DFT results

vanadium tungsten boride VWB$_{4}$ (space group Pmmm), 1 + 1 superlattice by LDA → density of states within about 0.4 eV of the Fermi level 0.473 states/eV per atom
TaPdPtNi (space group P4/nmm), 1 + 1 superlattice by WC → energy of formation -0.55 eV per atom
galena (PbS) (space group Fm-3m) by GAM → longitudinal speed of sound in a polycrystal 3.476 km/s, transverse speed of sound in a polycrystal 2.012 km/s, elastic Debye temperature 217.1 K [experiment: longitudinal speed of sound 3.65 km/s (from the elastic moduli and density), transverse speed of sound 2.049 km/s (295 K, Voigt-Reuss-Hill average of measured elastic constants), Debye temperature 220 K (calorimetric, average over 20-260 K)]
NaSrSb (space group F-43m) by r2SCAN+D3(BJ) → volume 36.4 Å³ per atom
AgAuAl$_{2}$ intermetallic (space group Pm), 1 + 1 superlattice by HSE06 → calculated band gap 0.00 eV
InSnBi intermetallic (space group P3m1) by HSE06 → calculated band gap 0.00 eV
HfTiBr3Cl3 (space group P31m), 1 + 1 superlattice by rev-vdW-DF2 → volume 27.2 Å³ per atom
Sr$_{2}$Y$_{2}$O$_{4}$IBr (space group P4mm), 1 + 1 superlattice by PBEsol → volume 21.2 Å³ per atom
LaYAs2Te2 (space group Pmc21), 1 + 1 superlattice by PET-MAD-S 1.6 (machine-learned potential) → shear modulus (Hill average) 31.88 GPa, Young's modulus (Hill average) 80.27 GPa, highest zone-centre vibration of the computed cell 200.2 cm⁻¹, Poisson's ratio (Hill average) 0.259, longitudinal speed of sound in a polycrystal 3.931 km/s, transverse speed of sound in a polycrystal 2.242 km/s
MnAl$_{2}$Ga intermetallic (space group P6$_{3}$/mmc) by PBEsol → volume 14.5 Å³ per atom
silver aluminum sulfide AgAlS$_{2}$ (space group P3m1) by r2SCAN → mean electron mass 0.22 electron masses
KTaO3 (space group Pm-3m) by r2SCAN (remark: doubtful: two programs disagree under PBEsol) → median energy of the optical transitions 6.663 eV